First-principles data

Compound & Space group & System & Functional & Remark & Result & measured \\
\hline
Zn2SnSiO6 & R3 & +1% biaxial strain in the (11-20) plane & r2SCAN & - & c-axis lattice parameter 13.39 angstrom; density 6.230 g/cc; average nearest-neighbour interatomic distance 1.867 angstrom; shortest Sn–neighbor distance in the first coordination shell 2.035 angstrom; maximum distance from Sn to its first-shell neighbors 2.128 angstrom; lattice strain perpendicular to the (11$\bar{2}$0) planes -0.778 % & - \\
AlGa$_2$P$_2$Sb & P3m1 & at the lattice parameters of Ga$_2$AlAs$_2$Sb & PBEsol & - & average nearest-neighbour interatomic distance 2.459 angstrom; average nearest-neighbor distance at the 4-coordinate P site 2.472 angstrom & - \\
α-cristobalite-like carbon dioxide & P4$_1$2$_1$2 & - & PBEsol & - & atomic volume 8 Å^3/atom & CO2 (Pa-3): volume = 14.82 Å³/atom (150 K, diffraction) \\
Mn2Co4SnSb & R-3m & - & PET-OMat-S (machine-learned potential) & - & atomic volume 13 Å^3/atom & - \\
WNbTe4 & - & ultrathin sheet, both in-plane lattice constants changed by +4% & PBEsol & - & density of states within about 0.2 eV of the Fermi energy 0.673 states/eV per atom; E$_{strained}$ − E$_{unstrained}$ 28.63 meV/atom; average in-plane stress (tensile positive) 2.982 N/m & - \\
GaB$_5$N$_5$P & P3m1 & - & PET-OMat-S (machine-learned potential) & - & C$_{44}$ 181.0 GPa; Poisson's ratio (Hill) 0.202; H$_V$ (empirical estimate) 28.73 GPa; polycrystalline longitudinal elastic wave velocity v$_l$ 11.24 km s⁻¹; shear sound speed (polycrystalline) 6.875 km s⁻¹; elastic Debye temperature θ$_D$ 1143 K & - \\
omega-phase titanium & - & (11$\bar{2}$0)-plane biaxial strain: -1.6% & GFN1-xTB (tight binding) & - & lowest Γ-point phonon frequency excluding acoustic modes (imaginary reported as negative) -48.52 cm-1 & - \\
CoTi & Pm$\bar{3}$m & - & PBEsol & - & lattice parameter a 2.937 angstrom; density 7.002 g/cc; average nearest-neighbour interatomic distance 2.543 angstrom; shortest Co–neighbor distance in the first coordination shell 2.543 angstrom; maximum distance from Co to its first-shell neighbors 2.543 angstrom & a = 2.992 Å (X-ray diffraction) \\
AgCu$_2$Co & P2/m & - & PBE & - & density 9.182 g/cc; average nearest-neighbour interatomic distance 2.620 angstrom; lattice parameter a 4.621 angstrom; lattice parameter b 2.620 angstrom; c-axis lattice parameter 4.670 angstrom; conventional-cell β 110.0 ° & - \\
Sr2ZrSnS6 & P-3m1 & - & SevenNet-0 (machine-learned potential) & - & atomic volume 25 Å^3/atom & - \\
indium monotelluride (InTe) & - & free-standing 2D crystal & HSE06@PBE & - & electron affinity (EA) 3.7 eV & - \\
GaAl2NSb2 & P3m1 & - & WC & - & atomic volume 23 Å^3/atom & - \\
titanium dioxide (TiO$_2$) & P4$_2$/nmc & at 4 GPa & LDA & - & theoretical bandgap energy 2.4 eV & TiO2 (phase not stated) at ambient pressure: band gap = 3.0 eV (bulk) \\
RuHfSi$_2$ & Pmma & - & SevenNet-l3i5 (machine-learned potential) & - & polycrystalline shear modulus in the Voigt-Reuss-Hill approximation 56.08 GPa; Young's modulus (Voigt–Reuss–Hill average) 149.3 GPa; Poisson's ratio (Hill) 0.331; polycrystalline longitudinal elastic wave velocity v$_l$ 5.023 km s⁻¹; shear sound speed (polycrystalline) 2.524 km s⁻¹; elastic Debye temperature θ$_D$ 335.6 K & - \\
TiPbLa$_2$O$_6$ & R$\bar{3}$ & - & SevenNet-0 (machine-learned potential) & without LO-TO splitting & highest optical phonon frequency at Γ 612 cm-1 & - \\
Al3NPAs & P3m1 & +0.75% uniaxial strain along [0001] & PBE & - & atomic volume 18 Å^3/atom & - \\
ordered CoCuIn$_{0.5}$Ga$_{0.5}$ & P$\bar{6}$m2 & - & AM05 & - & total density of states (TDOS) at E$_F$ 0.690 states/eV per atom; spin polarisation near the Fermi level -32.87 %; maximum spin magnetic moment on a single atom 1.084 μB & - \\
InNiCo & P3m1 & - & vdW-DF & doubtful: it includes the strain energy of another functional's geometry & E$_f$ 0.3 eV per atom & - \\
AgCuSn2 & Pmma & - & PBE & - & atomic volume 22 Å^3/atom & - \\
CdAg$_3$ & P6$_3$/mmc & uniaxial strain ∥ [0001]: -0.75% & PBE & - & density of states within about 0.2 eV of the Fermi energy 0.222 states/eV per atom; E$_{strained}$ − E$_{unstrained}$ 0.565 meV/atom; uniaxial stress (tension positive) -1.094 GPa & - \\
bismuth scandate (BiScO$_3$) & Pm$\bar{3}$m & - & PBEsol & - & atomic volume 13 Å^3/atom & BiScO3 (C2): volume = 13.73 Å³/atom (diffraction) \\
AgSrOF & P4/nmm & at 4 GPa & WC & - & atomic volume 15 Å^3/atom & - \\
AlGa$_2$BN$_4$ & Pm & (001)-plane biaxial strain: -2% & LDA & - & theoretical bandgap energy 2.3 eV & - \\
rutile manganese dioxide & - & - & PET-OMat-S (machine-learned potential) & not the ground state & relative total energy (Fd$\bar{3}$m phase taken as zero) -4.36 meV/atom & - \\